First-principles data

## Li2CdSb in F-43m
r²SCAN results
magnetization M: 0.00 Bohr magnetons per atom

## NaMg2Pd2Pt in P4/mmm
r²SCAN results
formation energy per atom: -0.57 eV atom⁻¹

## niobium dioxyfluoride in Pma2
HSE06 results
calculated band gap: 3.64 eV
experiment: NbO2F (alloy, Pm-3m): band gap = 3.2 eV

## RhTe6Cl3 in R-3c
G₀W₀@r2SCAN (with r2SCAN's spin-orbit coupling added) results
calculated minimum direct band gap (G0W0+SOC): 1.65 eV
lowest direct bandgap relative to the fundamental bandgap (one-shot GW with spin-orbit interaction): 0.12 eV

## Li2AuTiN3 in C2/m
r2SCAN+D4 results
theoretical density: 6.37 g/cm³
decomposition energy (negative if stable): 81 meV/atom
density of states at the Fermi energy: 0.21 per eV per atom

## Li2Pt3Be in P-3m1
r²SCAN results
lowest principal resistivity ρ_min at 300 K (phonon scattering only): 4.71 μΩ-cm
resistivity anisotropy ρ_max/ρ_min: 5.39
r2SCAN electron-phonon resistivity at 77 K in the Ziman approximation: 1.13 μΩ-cm
temperature coefficient of the phonon-limited resistivity at 300 K in r2SCAN: 0.366 % per K
Drude relaxation time at 300 K (r2SCAN): 17.0 fs
unscreened plasma frequency ω_p from the r²SCAN functional: 6.67 eV

## LiRhIn2 in Fm-3m
r²SCAN results
mean atomic volume: 16.9 A^3/atom

## ZnAlSbTe in Pmn21
HSE06 results
calculated smallest direct gap: 2.22 eV

## Ba2YCl7 in P21/c
r2SCAN+rVV10 results
theoretical density: 3.69 g/cm³
decomposition energy (negative if stable): -8 meV/atom
energy of cohesion: 4.72 eV atom⁻¹

## NaLi2NbSe4 in C2/m
r2SCAN+rVV10 results
magnetization M: 0.00 Bohr magnetons per atom

## ScTiCN in R3m
r²SCAN results
theoretical density: 4.56 g/cm³
decomposition energy (negative if stable): 140 meV/atom
energy of cohesion: 6.72 eV atom⁻¹
density of states at the Fermi energy: 0.09 per eV per atom

## YCo5 in P6/mmm
r²SCAN results
formation energy per atom: -0.07 eV atom⁻¹

## half-Heusler lithium zinc antimonide
an optimally tuned hybrid (PBE-based) results
short-range HFX fraction α_SR (tuned): 22.0 %
mean-square spread of the Wannier orbital chosen for optimal tuning: 5.17 Å²

## Zr5Bi3Sb in P63/mcm
PBEsol, at 300 K with vibrations results
V(300 K) from PBEsol including phonons: 22.92 A^3/atom

## Ti3Mo3Ge2 in R32
r2SCAN+rVV10 results
theoretical density: 7.88 g/cm³
decomposition energy (negative if stable): 58 meV/atom
energy of cohesion: 5.54 eV atom⁻¹
density of states at the Fermi energy: 0.80 per eV per atom

## SrMgZn4P4 in C2/m
r²SCAN results
mean atomic volume: 19.0 A^3/atom